Calculated properties

tetragonal Ti₂Zn₂NiCuAl₂ [No. 115]; MS-PBEl; calculated energy gap 0.00 eV
β-Sn [I41/amd], +1% uniaxial strain along [001]; DFT-r2SCAN; calculated energy gap 0.00 eV; vs observed: unstrained Sn (I41/amd): band gap 0 eV (a metal, no gap)
tetragonal intermetallic LaAg₂Al₂ [No. 139], lattice fixed to that of LaAg₂Sn₂; SOGGA11; calculated energy gap 0.00 eV
Y2CoPtB [P4/mmm]; MS-PBEl; calculated energy gap 0.00 eV
tetragonal yttrium platinum phosphide YPt₃P [No. 99], biaxial ε∥ = -1%, (001) plane; MS-PBEl; calculated energy gap 0.00 eV
tetragonal copper zirconium sulfide Cu₄ZrS₄ [No. 121], biaxial ε∥ = -0.8%, (110) plane; HISS; calculated energy gap 3.14 eV
monoclinic GaGe₃C₃N [No. 6], lattice fixed to that of GaSi₃C₃N; DFT-r2SCAN; calculated energy gap 2.53 eV
Ca4Po3Te [Pm-3m]; r²SCAN+D3(BJ)-ATM; calculated energy gap 1.79 eV
rhombohedral lithium scandium lead oxide LiScPb₂O₆ [No. 146], +0.8% uniaxial deformation along [112̄0]; DD-RSH-CAM+SOC; calculated energy gap 2.84 eV
chalcopyrite Ga₂AsSb; DFT-HSE06; calculated energy gap 0.92 eV; vs observed: GaAs0.5Sb0.5 (alloy, F-43m): band gap 0.81 eV
tetragonal Na₂ZnSiS₄ [No. 82], lattice fixed to that of Na₂ZnSiSe₄; DSH; calculated energy gap 4.70 eV
cubic intermetallic TiPdNiGa [No. 216]; M06-SX; calculated energy gap 0.00 eV
Hf3InN [Pmmm]; DFT-HSE06; calculated energy gap 0.00 eV
rhombohedral strontium indium tin oxide SrIn₂SnO₆ [No. 146]; HISS; calculated energy gap 3.95 eV
tetragonal BeCdGe₂As₄ [No. 82], +2% uniaxial deformation along [001]; DSH+SOC; calculated energy gap 0.84 eV
cubic BN (boron nitride) [No. 216]; vdW-DF-cx; calculated energy gap 4.42 eV; vs observed: band gap 6.4 eV (zincblende, 300 K)
In3GaSe2S2 [R3m], -1.5% uniaxial strain along [11-20]; rVV10; calculated energy gap 0.32 eV
hexagonal intermetallic CaPtBi₂ [No. 187]; DFT-HSE06; calculated energy gap 0.00 eV
monoclinic PtSBr₂ [No. 11]; HSEsol; calculated energy gap 2.04 eV
BaPdTe [F-43m]; GW (G0W0@r²SCAN); calculated energy gap 1.13 eV
monoclinic AlInSiS [No. 9]; DFT-r2SCAN; calculated energy gap 1.59 eV
c-boron monophosphide, +2% uniaxial deformation along [110]; DFT-HSE06; calculated energy gap 1.78 eV; vs observed: unstrained BP (zinc blende, F-43m): band gap 2.0 eV
triclinic Ga₂Sb₂TeS₃Se₂ [No. 1], lattice fixed to that of Ga₂Al₂TeS₃Se₂; revTPSS; calculated energy gap 0.35 eV
tetragonal potassium lithium mercury sulfide KLiHgS₂ [No. 119]; B1WC; calculated energy gap 1.97 eV
chalcopyrite AgGaS2 [I-42d]; evGW0@r²SCAN; calculated energy gap 2.31 eV; vs observed: band gap 2.68 eV (chalcopyrite)
trigonal CsRbTeF₆ [No. 143]; PBEsol+D3(BJ); calculated energy gap 4.70 eV
InGaP2 [P3m1], -2.25% uniaxial strain along [1-100], other dimensions held; rSCAN; calculated energy gap 1.07 eV; vs observed: unstrained Ga0.5In0.5P (alloy, F-43m): band gap 1.9 eV (298 K, direct, random alloy (disordered Ga/In))
trigonal zirconium selenide Zr₂Se [No. 164]; DFT-HSE06; calculated energy gap 0.00 eV
monoclinic palladium aluminum gallium oxide Pd₃Al₂GaO₆ [No. 12]; DFT-PBEsol; calculated energy gap 0.00 eV
Al4GaNAs4 [I-4]; MVS; calculated energy gap 1.96 eV
orthorhombic intermetallic La₂Co₂Al [No. 71]; PBEsol+DMFT; calculated energy gap 0.00 eV
monoclinic Hf₂SnS₄Te₂ [No. 8]; HSE06+D3(BJ); calculated energy gap 0.00 eV